Computed values

When C<sub>6</sub>H<sub>4</sub>S<sub>4</sub> [#14] (at 4.5 gigapascals) is calculated with mTASK, the hole mass (harmonic mean over directions) is 1.444 m_e.
We ran SCAN on Sn<sub>4</sub>N<sub>2</sub>TeSe [#187] (remark: doubtful: it includes the strain energy of another functional's geometry) and found that its formation energy is 0.3 eV/atom.
We ran LDA on Pd4B [R-3m] and found that its density of states within about 0.2 eV of the Fermi level is 0.569 states/eV per atom.
We ran PET-OMat-S (machine-learned potential) on CuCr<sub>2</sub>S<sub>4</sub> [#10] and found that its energy relative to the I41/amd structure is 93.29 meV/atom.
We ran r2SCAN on Ta<sub>2</sub>MoRe [#225] (remark: doubtful) and found that its bulk modulus is 273 GPa.
When Sn<sub>3</sub>Bi<sub>4</sub> [#215] (at 2 gigapascals) is calculated with HSE06, the calculated smallest direct gap is 0.497 eV.
We ran r2SCAN on TiNb<sub>6</sub>In [#38] (at 4.5 gigapascals) and found that its density of states within about 0.2 eV of the Fermi level is 0.879 states/eV per atom.
We ran PBEsol on Mn<sub>3</sub>FePt<sub>4</sub> [#10] and found that its density is 14.82 g/cm³, its mean distance to the nearest neighbour is 2.661 Å, its lattice constant a is 4.556 Å, its lattice constant b is 2.795 Å, its lattice constant c is 9.092 Å and its β of the conventional cell is 104.3 °.
When Mg<sub>3</sub>Pb<sub>4</sub>S<sub>7</sub> [#166] (+1.5% shear deformation between [1-100] and [0001]) is calculated with PET-MAD-S 1.6 (machine-learned potential), the energy relative to the unstrained cell is 0.759 meV/atom and the shear stress is 0.698 GPa.
We ran r2SCAN on LaMgPS [#166] and found that its bulk modulus is 63 GPa.
When Cu<sub>2</sub>InAlO<sub>4</sub> [#10] (+0.5% (100) biaxial strain) is calculated with r2SCAN, the volume is 12 Å³/atom.
We ran r2SCAN on Ba3CoV2O9 [P-3m1] and found that its magnetic moment is 0.2 μB/atom.
When InAlAs<sub>2</sub> [#156] (-1% (11-20) biaxial strain) is calculated with HSE06, the calculated band gap is 1.4 eV.
When Mn<sub>3</sub>Pd<sub>2</sub>Ni [#74] is calculated with PBEsol+DMFT, the largest lasting moment of a d shell in the paramagnet is 3.908 μB and the largest instantaneous moment of a d shell is 3.995 μB.
When Mn<sub>6</sub>ZnGe [#187] is calculated with PBEsol, the formation energy is 0.0 eV/atom.
When Ca<sub>2</sub>CrP<sub>3</sub> [#2] (-3% (001) biaxial strain) is calculated with HSE06, the density of states within about 0.4 eV of the Fermi level is 0.188 states/eV per atom, the energy relative to the unstrained cell is 10.68 meV/atom and the mean in-plane stress, positive in tension is -2.874 GPa.
We ran r2SCAN on Sn<sub>3</sub>Ge<sub>2</sub> [#44] (ε = -1.5% along [001], all other strain components zero) and found that its mean distance to the nearest neighbour is 2.613 Å, its shortest distance from Sn to its first shell of neighbours is 2.643 Å and its longest distance from Sn to its first shell of neighbours is 2.814 Å.
When MoPd<sub>7</sub> [#139] (-1.5% (100) biaxial strain) is calculated with HSE06, the volume is 15 Å³/atom.
When ReTe2 [P-6m2] is calculated with HSE06, the density of states within about 0.2 eV of the Fermi level is 0.297 states/eV per atom.
We ran PET-OMat-S (machine-learned potential) on Ir2CoPdSi2 [P3m1] (-3% biaxial strain in the (0001) plane) and found that its volume is 13 Å³/atom.
We ran PET-OMat-S (machine-learned potential) on Co<sub>5</sub>In<sub>2</sub>Ni [#160] (-2% (10-10) biaxial strain) and found that its energy relative to the unstrained cell is 5.621 meV/atom and its mean in-plane stress, positive in tension is -3.136 GPa.
We ran PBEsol on Co4N [Pm-3m] and found that its elastic constant C44 is 88.49 GPa, its largest spin moment on one atom is 1.899 μB, its Poisson's ratio (Hill average) is 0.308, its longitudinal speed of sound in a polycrystal is 6.916 km/s, its transverse speed of sound in a polycrystal is 3.644 km/s and its elastic Debye temperature is 565.4 K. As measured, Co4N (Pm-3m) has an ordered moment of 1.48 μB (film, for Co, 300 K, XMCD).
We ran r2SCAN on PtAg<sub>4</sub>In [#187] and found that its density of states within about 0.2 eV of the Fermi level is 0.320 states/eV per atom.
We ran rev-vdW-DF2 on As<sub>2</sub>Ga<sub>2</sub>S<sub>3</sub>Te<sub>3</sub> [#160] and found that its volume is 23 Å³/atom.